First-principles data

When HgCd₆Te₇ (mercury cadmium telluride) (space group I4̄m2) is calculated with r2SCAN, the formation energy from the elements is -0.51 eV per atom.
When Ge₄PoSTe₂ (space group Fmm2) (+0.8% isotropic strain within the (001) plane) is calculated with MN15, the calculated lowest direct band-gap energy E_dir is 1.893 eV.
We ran vdW-DF2 on Fe₄O₁₃P₅ (space group P1̄) (remark: not the ground state; doubtful: it includes the strain energy of another functional's geometry) and found that its formation energy from the elements is -1.60 eV per atom.
We ran MACE-MPA-0 (machine-learned potential) on TiTaFeCo (space group F-43m) (-3% biaxial strain in the (001) plane) and found that its strain energy per atom is 14.35 meV atom⁻¹ and its ⟨σ_∥⟩ (tension positive) is -5.323 GPa.
We ran HSE06+D3(BJ) on As₂Te₅ (space group C2/m) and found that its calculated band gap is 0.00 eV.
When LiScSeTe (space group R3m) is calculated with PBEsol (remark: doubtful), the unit cell dimension c is 19.95 Å.
We ran HSE06 on VSnPtTe₆ (vanadium tin platinum telluride) (space group Cm) and found that its calculated band gap is 0.00 eV.
When SrRuO₃ (strontium ruthenium oxide) (space group Imma) (+2% (010) biaxial strain, out-of-plane dimension fixed) is calculated with r2SCAN, the net magnetic moment μ is 0.40 μB/atom. Experiment gives unstrained SrRuO3 (Pnma) a saturation moment per atom of 0.32 μB.
When CCl₂OS (space group P2₁/c) is calculated with HSE06+D3(BJ), the calculated lowest direct band-gap energy E_dir is 4.475 eV, the shear modulus (VRH average) is 3.54 GPa, the VRH Young's modulus is 9.16 GPa and the Poisson's ratio ν_H in the Hill approximation is 0.293.
When HfTiCu intermetallic (space group P4/nmm) is calculated with LDA, the DOS within ~0.2 eV of E_F is 0.644 states/eV per atom.
When Nb₃C₄ (niobium carbide) (space group Immm) is calculated with HSE06, the K_0 is 283 GPa.
When MnGe (manganese germanide) (space group Pm3̄m) is calculated with PBEsol (remark: doubtful: the cell is unstable against strain in DFT), the K_0 is 189 GPa. As measured, MnGe (cubic B20, P213) has a bulk modulus of 106 GPa (powder, neutron diffraction under pressure).
We ran vdW-DF-cx on SbGaO2Se (space group P4mm) (-1.5% biaxial strain in the (001) plane) and found that its calculated lowest direct band-gap energy E_dir is 1.786 eV.
When C₈H₈I₄ (space group P2₁/c) (ε_[010] = +1%, uniaxial) is calculated with rVV10, the direction-averaged hole mass m_h (harmonic mean) is 1.284 m_e, the strain energy per atom is 0.065 meV atom⁻¹ and the uniaxial stress (+ tensile, − compressive) is 0.139 GPa.
When LaIr2Sn2 (space group I4/mmm) is calculated with HSE06, the softest optical mode frequency at q = 0 (negative if unstable) is 79.06 cm⁻¹.
When Ba3PdO4 (space group R-3c) is calculated with PBEsol, the mean atomic volume is 18.3 Å^3/atom.
When Nb₄Pd₃ intermetallic (space group P6/mmm) is calculated with PET-MAD-S 1.6 (machine-learned potential), the softest optical mode frequency at q = 0 (negative if unstable) is 92.86 cm⁻¹.
When GePb₅S₃Se₃ (space group P4/mmm) (in the Pb₅SnSe₃S₃ lattice) is calculated with PBEsol, the K_0 is 51 GPa.
We ran PBEsol on TaWRh4Ni2 (space group P1) and found that its mean atomic volume is 13.4 Å^3/atom.
We ran HSE06+D3 on C₇H₇BrN₂S (space group P1̄) and found that its mean atomic volume is 12.0 Å^3/atom. Experiment gives C7H7BrN2S (P-1) a volume of 11.90 Å³/atom (100 K, diffraction).
We ran LDA on Cu₂S₂Se₂TiZn (space group Fmm2) and found that its mean atomic volume is 19.6 Å^3/atom.
We ran PBEsol on YAu2GaAl (space group P4/nmm) (-1.6% biaxial strain in the (001) plane) and found that its calculated band gap is 0.00 eV.
When Cu₄NiPt₃Sc₄Sn₄ (space group P4̄3m) (+3% isotropic strain within the (001) plane) is calculated with r2SCAN (remark: doubtful), the strain energy per atom is 3.767 meV atom⁻¹.
We ran TASK on CaF₂ (calcium fluoride) (space group Fm3̄m) (uniaxial ε_[111] = +1%, ε_⊥ = 0) and found that its calculated band gap is 10.43 eV. Experiment gives unstrained CaF2 (Fm-3m) a band gap of 12.0 eV (approximate value).
We ran r²SCAN-L on CaCdHP (space group P6₃mc) (+2% isotropic strain within the (0001) plane) and found that its calculated band gap is 1.50 eV.
We ran MACE-MPA-0 (machine-learned potential) on BBaN₃Sr₂ (space group P4/mmm) and found that its mean atomic volume is 19.2 Å^3/atom.
When Au3CuIn2 (space group P3m1) is calculated with HSE06, the DOS within ~0.2 eV of E_F is 0.239 states/eV per atom.
When IrTi₇ intermetallic (space group P2/m) is calculated with EV93, the DOS within ~0.2 eV of E_F is 1.546 states/eV per atom.
We ran PBEsol on Ag₃CdIn₄La₄Mg₄ (space group P4̄3m) and found that its mean atomic volume is 24.3 Å^3/atom.
When Ca₂Nb₂O₇ (calcium niobium oxide) (space group C2/m) (-2% isotropic strain within the (001) plane) is calculated with PBEsol, the strain energy per atom is 5.440 meV atom⁻¹ and the ⟨σ_∥⟩ (tension positive) is -2.647 GPa.
We ran rMS-RPBEl on AgCl₆RbSi (space group P312) and found that its mean atomic volume is 33.1 Å^3/atom.
When Pb₂IrBiO₆ (lead iridium bismuth oxide) (space group R3̄) is calculated with HSE06, the mean atomic volume is 14.4 Å^3/atom.